Crystal; Space group; Case; experiment; Theory; Remark; Result
Co2CrSi Heusler alloy; -; -; -; PBE; -; total magnetic moment per atom 1.0 μB/atom
SnPtSe4; -; 2D sheet, using the SnPtS4 cell parameters; -; SCAN; -; directionally averaged hole effective mass (harmonic mean) 0.373 m₀
NaGdGa6; P4/mmm; -1.5% biaxial strain in the (110) plane; -; PBE; -; calculated E_gap 0.0 eV
NbWTe4; -; 2D sheet; -; PBE; -; ΔE_f -0.2 eV atom⁻¹
AuBS2; I-42d; -; -; PET-OMAD-S (machine-learned potential); -; cell volume per atom 16 A^3/atom
InGaSSe; -; 2D sheet; -; PBEsol; doubtful; electron affinity χ 4.4 eV
AlBN2; R3m; -0.5% strain applied along the [0001] axis; -; PBEsol; -; "lowest zone-center optical phonon frequency (negative if imaginary) 300.5 cm^-1; mean high-frequency relative permittivity 4.872; direction-averaged n(0) 2.207; birefringence n_∥ − n_⊥ relative to the optic axis -0.022"
Au3Cd; Pm-3m; -; -; vdW-DF-C09; without LO-TO splitting; ω_max(Γ) 167 cm^-1
Bi2O2Se; I4/mmm; -; -; PBE; -; bulk modulus 77 GPa
LaF3; Pnma; +0.5% strain applied along the [100] axis; -; PET-OMat-S (machine-learned potential); -; lowest zone-center optical phonon frequency (negative if imaginary) 74.84 cm^-1
InGaP2; P3m1; using the InGaAs2 cell parameters; -; PBEsol; -; "mean nearest-neighbor separation 2.498 Å; mean P-site bond distance (CN = 4) 2.548 Å"
Pb2CuWO6; I4/m; -; -; PET-MAD-S 1.6 (machine-learned potential); -; cell volume per atom 13 A^3/atom
LiO; P4_2/mmc; using the AgO cell parameters; unstrained LiO (P63/mmc): optical gap 3.0 eV (powder, 295 K, UV/Vis diffuse reflectance); HSE06+D3(BJ); -; calculated E_gap 0.0 eV
Bi4Sb2Te9; C2/m; uniaxial strain ∥ [010]: -4.5%, transverse dimensions constant; -; PBE+D3(BJ); -; calculated E_gap 0.0 eV
Pd4Se3S5; R3; +0.8% biaxial strain in the (0001) plane; -; PET-OMAD-S (machine-learned potential); -; cell volume per atom 18 A^3/atom
Na2BiVO6; R3; -; -; PBE; -; directionally averaged hole effective mass (harmonic mean) 3.948 m₀